formula & space group & system & method & remark & result & experimental value \\
\hline
SrYPt$_4$C$_4$ & F222 & - & revPBE & - & E$_{form}$ 0.22 eV per atom & - \\
TaSn$_3$Se$_8$ & P2/m & biaxially strained by +0.5% in the (010) plane & LDA & - & computed electronic band gap 0.00 eV & - \\
Al$_2$PBr & R$\bar{3}$m & - & PBE & - & mean density of states in a window of roughly ±0.2 eV centred on E$_F$ 0.431 states/eV per atom & - \\
ZnAl$_4$ & Ccce & - & PBEsol & - & average volume per atom 17.4 Å^3/atom & - \\
In$_3$GaSe$_3$S & - & nanosheet, isotropic in-plane strain of +1.5% & HSE06@PBE & - & ionization potential (IP) 6.39 eV & - \\
wurtzite AlSb & - & - & PET-OMAD-S (machine-learned potential) & - & average volume per atom 29.1 Å^3/atom & AlSb (F-43m): volume 28.86 Å³/atom (diffraction) \\
Li$_2$NbBiO$_6$ & R3 & - & PBE & without LO-TO splitting & highest Γ-point phonon frequency 701 cm^-1 & - \\
HfZrSe$_4$ & - & nanosheet, uniaxial strain of +3% parallel to the shortest primitive vector & PBE & - & electron effective mass 0.31 m0 & - \\
Sc4AlN5 & I4/mmm & at 10 GPa & HSE06 & - & computed minimum vertical band gap 1.011 eV & - \\
ZrHfSiGe & Pmm2 & - & PW91 & - & computed electronic band gap 0.00 eV & - \\
ScTaIn$_2$As$_2$ & F222 & biaxially strained by +2.25% in the (001) plane & PBEsol & - & mean density of states in a window of roughly ±0.2 eV centred on E$_F$ 0.493 states/eV per atom; strain energy 11.29 meV/atom; mean biaxial stress (tension positive) 4.141 GPa & - \\
Cd$_3$Sb$_2$ & Pn$\bar{3}$m & - & PBEsol & - & average volume per atom 30.2 Å^3/atom & - \\
Ge$_2$V$_2$Te$_5$ & P$\bar{3}$m1 & - & rev-vdW-DF2 & - & spin polarisation of the electronic states near the Fermi level 95.30 %; maximum spin magnetic moment on a single atom 2.041 Bohr magnetons & - \\
InGaAl2O6 & Cm & -3% uniaxial strain along [100] & PBE & - & strain energy 1.561 meV/atom; uniaxial stress (tension positive) -1.089 GPa & - \\
ZrNiSi$_2$ & Pmn2$_1$ & biaxially strained by +0.75% in the (100) plane & PBEsol & - & first-shell Zr bond distance (max.) 3.404 angstrom; out-of-plane strain ε$_⊥$ for the (100) orientation -0.628 % & - \\
CdGeN2 & P3m1 & +2% biaxial strain in the (0001) plane & LDA & - & mean density of states in a window of roughly ±0.2 eV centred on E$_F$ 0.135 states/eV per atom; strain energy 7.322 meV/atom; mean biaxial stress (tension positive) 4.337 GPa & - \\
RuNiSi4 & R-3m & at 6 GPa & AM05 & - & mean density of states in a window of roughly ±0.2 eV centred on E$_F$ 0.326 states/eV per atom & - \\
cubic perovskite CsCdF3 & Pm-3m & +1% biaxial strain in the (111) plane & r2SCAN & - & strain energy 0.797 meV/atom; mean biaxial stress (tension positive) 0.922 GPa & - \\
RbGaCuAs$_2$ & P$\bar{4}$m2 & - & rSCAN & doubtful & mean density of states in a window of roughly ±0.2 eV centred on E$_F$ 0.195 states/eV per atom & - \\
KLiTa$_2$O$_6$ & C2 & - & PBE0@PBE & - & computed electronic band gap 6.84 eV & - \\
γ-TiH & P4$_2$/mmc & biaxially strained by -2.4% in the (001) plane & r2SCAN & doubtful: the k-mesh, or the interpolation on it, may be too coarse & mean density of states in a window of roughly ±0.2 eV centred on E$_F$ 0.483 states/eV per atom & - \\
cubic BN & - & pressurized to 3 GPa & revPBE & - & hole conductivity effective mass (directional harmonic mean) 0.525 m0 & - \\
Ga$_3$ScO$_6$ & R3 & in the unit cell of Ga$_3$AlO$_6$ & PBE & - & bulk elastic modulus 263 GPa & - \\
L12 Pd$_3$Au & Pm$\bar{3}$m & biaxially strained by +2% in the (110) plane & r2SCAN & - & mean density of states in a window of roughly ±0.2 eV centred on E$_F$ 1.189 states/eV per atom; strain energy 9.675 meV/atom; mean biaxial stress (tension positive) 4.904 GPa & - \\
MgNb$_2$O$_6$ & Cmmm & - & MACE-MPA-0 (machine-learned potential) & - & E$_{form}$ -2.75 eV per atom & MgNb2O6 (Pbcn): formation enthalpy -2576 kJ/mol, or -2.966 eV/atom (powder, DSC heat of reaction of MgO with Nb2O5) \\
TiN & Fm$\bar{3}$m & in the unit cell of InN & r2SCAN & - & bulk elastic modulus 63 GPa & unstrained TiN (rock salt (B1), Fm-3m): bulk modulus 288 GPa \\
Mo$_2$SSe$_3$ & P3m1 & biaxially strained by -1% in the (0001) plane & PET-OMAD-S+D3(BJ) (machine-learned potential) & - & average volume per atom 17.8 Å^3/atom & - \\
Ba$_2$LaNbO$_6$ & C2/m & - & SevenNet-0+D3(BJ) (machine-learned potential) & - & E$_{form}$ -3.09 eV per atom & - \\
BeCu$_3$O$_4$ & P3m1 & - & PBE+U & - & magnetization M 0.00 μB/atom & - \\
EuZnAlP$_2$ & P2/m & - & PBE & doubtful & mean density of states in a window of roughly ±0.4 eV centred on E$_F$ 0.501 states/eV per atom; spin polarisation of the electronic states near the Fermi level 46.09 % & - \\
ScTaO$_4$ & P$\bar{4}$m2 & - & PBEsol & doubtful & electron effective mass 0.64 m0 & - \\
Cd$_5$Al$_3$ & Amm2 & biaxially strained by -1.5% in the (001) plane & PBEsol & doubtful: the cells may differ in a second way, such as a distortion that only some of them made, so their differences needn't come from the stated change & unit-cell edge length c 10.99 angstrom; density 6.803 g/cm³; average distance from each atom to its closest neighbor 2.777 angstrom; first-shell Cd bond distance (max.) 3.157 angstrom; out-of-plane strain ε$_⊥$ for the (001) orientation 1.336 % & - \\